Simulation summary

CuCr4AlTe8 [F-43m, No. 216] was studied in MACE-MPA-0 (machine-learned potential), where its atomic volume equals 26 Å³ per atom.

NiAg3 [P4/mmm, No. 123] (-1.5% uniaxial strain along [110]) was studied in WC (remark: doubtful), where its electronic DOS in a window of about ±0.2 eV centered on the Fermi energy equals 0.561 states/eV per atom.

Sr2InVS6 [Pmm2, No. 25] (at 8 GPa) was studied in PET-OMAD-S (machine-learned potential), where its atomic volume equals 21 Å³ per atom.

Within GFN1-xTB (tight binding), beta-trisilicon tetranitride [P63/m, No. 176] (+1.5% biaxial strain in the (0001) plane) is found to have a conduction-band effective mass of 1.23 mₑ. Measurements on Si3N4 (amorphous) find an electron mass of 0.5 m_e (film, approximate value).

Within r²SCAN+D3(BJ), TiPtSe2Te2 [Pm] (remark: doubtful: it includes the strain energy of another functional's geometry) is found to have a ΔEf of -0.7 eV per atom.

Within DFT-LDA, AlSb (aluminium antimonide) [F-43m, No. 216] is found to have a ν_VRH of 0.270, a Vickers hardness predicted by an empirical model of 4.610 GPa, a longitudinal wave velocity of the polycrystalline aggregate of 4.753 km s⁻¹, a transverse acoustic velocity vT in polycrystalline form of 2.669 km s⁻¹ and a Debye temperature from elastic wave velocities of 288.4 K. Experimentally, it has a Poisson's ratio of 0.268 (isotropic average of measured elastic constants), a microindentation hardness of 400 kgf/mm² (zinc blende, 20 g load, PMT-3 microhardness tester), a longitudinal speed of sound of 4.85 km/s (298 K), a transverse speed of sound of 2.84 km/s and a Debye temperature of 292 K (zincblende, 300 K).

SrCaZr2O6 [P4/mmm, No. 123] was studied in DFT (PBE), where its ΔEf equals -3.2 eV per atom.

Within DFT (PBEsol), RuW7 [Im-3m, No. 229] (+1.6% uniaxial strain along [111], other dimensions held) is found to have an electronic DOS in a window of about ±0.2 eV centered on the Fermi energy of 0.706 states/eV per atom, an E_strained − E_unstrained of 5.910 meV atom⁻¹ and a uniaxial stress (+ tensile, − compressive) of 7.785 GPa.

Mn3GeO4 [Cm, No. 8] (+2% uniaxial strain along [010]) was studied in rev-vdW-DF2, where its atomic volume equals 12 Å³ per atom.

PdNiSi2 [Pmn21, No. 31] was studied in DFT (PBEsol), where its cell length a equals 3.388 Å, its unit-cell edge length b equals 5.369 Å, its c-axis length equals 5.828 Å, its crystal density equals 6.932 g/cm^3, its mean nearest-neighbour distance equals 2.333 Å and its shortest center-to-vertex distance in the Si coordination polyhedron equals 2.332 Å.

Within PET-MAD-S 1.6 (machine-learned potential), Be2C [Fm-3m] is found to have a G_VRH of 221.8 GPa, a Hill-averaged Young's modulus of 469.6 GPa, a stiffness matrix element C11 of 538.5 GPa, a stiffness matrix element C12 of -3.21 GPa, a stiffness matrix element C44 of 194.0 GPa and a ν_VRH of 0.059. Experiment gives it a Young's modulus of 313.81 GPa (293 K) and a Poisson's ratio of 0.1.

Within hybrid DFT (HSE06), cubic perovskite barium metagermanate [Pm-3m, No. 221] (at 2 GPa) is found to have a calculated direct band gap of 0.663 eV.

Within DFT (PBEsol), MgCdZn2S4 [P3m1] (+1% biaxial strain in the (0001) plane) (remark: without LO-TO splitting) is found to have an ω_max(Γ) of 372 1/cm.

Within DFT (r2SCAN), Sn2Ge2SeTe3 [Cm, No. 8] (-1.6% uniaxial strain along [001]) (remark: doubtful) is found to have a hole effective mass mh* harmonically averaged over directions of 0.110 mₑ.

Al3GaP4 [P-43m, No. 215] (+1.6% biaxial strain in the (111) plane, other dimensions held) was studied in HSE06@PBE, where its calculated energy band gap equals 2.3 eV.

NbSiC2 [P3m1, No. 156] (+1% uniaxial strain along [11-20]) was studied in DFT (PBEsol), where its mean transverse strain ε_trans equals -0.251 %.

Within DFT-LDA, Cd3SiTe [Pmmm, No. 47] is found to have a ΔEf of 0.2 eV per atom.

Within DFT (PBE), In2SeS [Pmn21] is found to have a hole effective mass mh* harmonically averaged over directions of 0.681 mₑ, a G_VRH of 14.27 GPa, a Hill-averaged Young's modulus of 33.82 GPa, a ν_VRH of 0.184 and a longitudinal wave velocity of the polycrystalline aggregate of 2.682 km s⁻¹.

Within PBE+D3(BJ), 15R-zinc monosulfide [R3m, No. 160] (-1% uniaxial strain along [1-100]) is found to have a calculated energy band gap of 2.1 eV. As measured, unstrained ZnS (phase not stated) has a band gap of 3.8 eV (direct).

Within hybrid DFT (HSE06), HfTi3O8 [I-42m, No. 121] is found to have a calculated energy band gap of 4.0 eV.

HfTi3Si4 [Pm, No. 6] was studied in DFT (PBE), where its ΔEf equals -0.8 eV per atom.

CoCdZn2O4 [Pm] was studied in DFT (PBE), where its crystal density equals 5.694 g/cm^3, its mean nearest-neighbour distance equals 2.010 Å, its cell length a equals 5.444 Å, its unit-cell edge length b equals 3.345 Å, its c-axis length equals 5.863 Å and its β (conventional cell) equals 90.67 degrees.

Within r²SCAN+rVV10, PdAuSn6Bi2 [C2, No. 5] is found to have a ΔEf of -0.1 eV per atom.

rock salt gallium mononitride [Fm-3m, No. 225] was studied in DFT-LDA, where its calculated direct band gap equals 2.840 eV. Experimentally, GaN (P63mc) has a band gap of 3.39 eV (300 K).

MgZn3S3Se [R3m] (+1.5% uniaxial strain along [1-100], other dimensions held) was studied in DFT (PBEsol), where its calculated energy band gap equals 1.5 eV.

Within DFT-LDA, GeSiO4 [I41md] (on the lattice of SnSiO4) is found to have a hole effective mass mh* harmonically averaged over directions of 1.442 mₑ.

Within DFT (r2SCAN), Tl3GeF7 [P4/mbm, No. 127] (+1.6% biaxial strain in the (001) plane) is found to have a conduction-band effective mass of 0.50 mₑ.

Ba2Bi2O5 [P21/c] (-2.4% biaxial strain in the (001) plane) was studied in BLYP, where its conduction-band effective mass equals 0.63 mₑ.

Within LAK, NaMo6Se8 [R-3] (+3% biaxial strain in the (10-10) plane) is found to have an electronic DOS in a window of about ±0.4 eV centered on the Fermi energy of 0.461 states/eV per atom.

Within HSE06@PBE, Ga3AlP2As2 [Amm2, No. 38] (+2.4% uniaxial strain along [010]) is found to have a calculated energy band gap of 1.6 eV.

Within DFT (PBEsol), Hf2Co12P7 [P-6, No. 174] is found to have a magnetic moment of 0.2 μ_B/atom.

CsPbCl3 (caesium lead chloride) [Amm2, No. 38] was studied in DFT (PBE), where its ΔEf equals -1.6 eV per atom.